Computed values

Compound & Symmetry & System & Method & Volume [Å³/atom] & experimental value \\
\hline
C$_4$Cl$_4$S$_3$ & P-1, #2 & at 4.5 GPa & HSE06+D3(BJ) & 17 & C4Cl4S3 (P-1) at ambient pressure: volume = 21.18 Å³/atom (180 K, diffraction) \\